DFT results

formula	symmetry	case	method	remark	result	observed
Sr2CaRh	Cmcm	-	LDA	-	D_calc 4.19 g/cc; formation energy with respect to competing phases 22 meV atom⁻¹; electronic DOS g(E_F) 0.68 per eV per atom	-
InMg2SbN4	Pmn21	-	Boltzmann equation in the hybrid HSE06	-	coherence (tunnelling) conductivity normalised to total κ_L at 300 K (HSE06 + BTE) 0.22 %; HSE06 Boltzmann-transport lattice thermal conductivity anisotropy (highest/lowest direction) at 300 K 1.60; lowest principal lattice thermal conductivity κ_lat at T = 300 K with the HSE06 hybrid functional 39.13 W m⁻¹ K⁻¹; phonon ⟨Γ/ω⟩ at 300 K (HSE06, BTE) 0.42 %; direction-averaged lattice thermal conductivity κ_lat at 300 K from the HSE06 phonon BTE 50.53 W m⁻¹ K⁻¹	-
Ca2Pd3Bi4	I4/mmm	-	r2SCAN	-	D_calc 8.94 g/cc; formation energy with respect to competing phases 32 meV atom⁻¹; cohesive energy E_c 3.43 eV per atom; electronic DOS g(E_F) 0.42 per eV per atom	-
MgP2	I4122	-	r2SCAN	-	shear elastic modulus 25 GPa; Young's modulus of elasticity 63 GPa	-
AlSr3Li	Cmcm	-	r2SCAN+rVV10	-	intermediate-to-maximum principal plasma frequency ratio 0.92; α_sol (flat surface) 42 %; luminous transmittance in daylight (10 nm film) 54 %; Q_LSP (−ε′/ε″) at 633 nm 0.83; reflectance at 633 nm 60 %; difference in %R between polarizations (λ = 633 nm) 2 points	-
AlCo3O6	R3	element: O, hole: whole	r2SCAN	-	energy of the first peak relative to the first inflection point 0.4 eV	-
Rh3LaB2	P6/mmm	spin-orbit: if heavy	anisotropic Eliashberg theory in r2SCAN	-	superconducting transition temperature from anisotropic Eliashberg theory in r2SCAN, including any correction for spin-orbit coupling 7.4 K	-
Ga3CuSr2	Fmmm	-	r2SCAN	-	average volume per atom 25 Å3/atom	-
AlCuTeS	I212121	-	r2SCAN	-	aa component of the lattice thermal conductivity tensor at 300 K (BTE with r2SCAN force constants) 3.86 W m⁻¹ K⁻¹; r2SCAN lattice thermal conductivity κ_L in the b direction at 300 K from the phonon Boltzmann equation 3.93 W m⁻¹ K⁻¹; c-axis κ_lat at 300 K from first-principles Boltzmann transport (r²SCAN) 4.01 W m⁻¹ K⁻¹; cutoff MFP giving half of the total lattice thermal conductivity at 300 K by the BTE with the r2SCAN meta-GGA 102.0 nm; isotopically pure average lattice thermal conductivity at 300 K (r2SCAN, BTE) 3.97 W m⁻¹ K⁻¹; four-phonon contribution to the total scattering rate of heat-carrying phonons at 300 K (BTE, r2SCAN) 16.4 %	-
La2IrCu3	Fmmm	-	r2SCAN	-	computed VBM–CBM gap 0.0 eV	-
RbCaAs	P63/mmc	-	r2SCAN+rVV10	-	shear elastic modulus 23 GPa; Young's modulus of elasticity 57 GPa	-
MgAg2SiS4	I-42m	-	strained cells' levels (r2SCAN, without spin-orbit coupling)	-	deformation potential constant E_1 for electrons 4.7 eV	-
Zn2CuF5	Cmcm	-	r2SCAN	-	average volume per atom 12 Å3/atom	-
SnMgBi2O6	R3	-	r2SCAN	-	average volume per atom 13 Å3/atom	-
InPt2Y2	P4/mbm	-	r2SCAN	-	formation energy from the elements -1.2 eV per atom	-
ErNaP2S6	P-1	-	r2SCAN	4f moments left out	magnetization M 0.0 Bohr magnetons per atom	-
TaInBi2O7	Imma	-	r2SCAN	-	formation energy from the elements -2.0 eV per atom	-
ZnSrO2	Pnma	-	HSE06	-	computed smallest direct gap 3.85 eV; computed band gap in the presence of spin-orbit coupling 3.85 eV	ZnSrO2 (Pnma): band gap = 3.95 eV (nanostructure, optical absorption edge)
Li2NiSn2	I41/amd	-	derived from Eliashberg theory (on r2SCAN's linear response, with PBEsol's spin-orbit correction)	-	thermodynamic critical magnetic field at 0 K 0 mT	-
Sn2BeMgP4	I-4	-	HSE06+D3	-	average volume per atom 21 Å3/atom	-
rutile GeO2	P42/mnm	-	HSE06	-	computed smallest direct gap 3.74 eV	band gap = 4.68 eV (rutile)
fingerite (V6Cu11O26)	-	-	r2SCAN+U	-	degree of cancellation of the positive thermal expansivity contribution by negative-γ phonon modes at T = 300 K (Hubbard-corrected r2SCAN) 1 %; fully quasiharmonic direction-averaged coefficient of linear thermal expansion at 300 K (r²SCAN+U) 9.4 10⁻⁶/K; Eα² at 300 K (Young's modulus E, mean linear CTE α from r2SCAN+U) 9.6 J/(m³ K²)	-
β-TaON	P21/c	-	r2SCANh, of the electrons alone, at long wavelengths	-	birefringence Δn 0.259; optical refractive index 2.713	-
(061) MoNbB surface	Cmcm	-	r2SCAN	-	surface energy per unit area 3.3 J m-2	-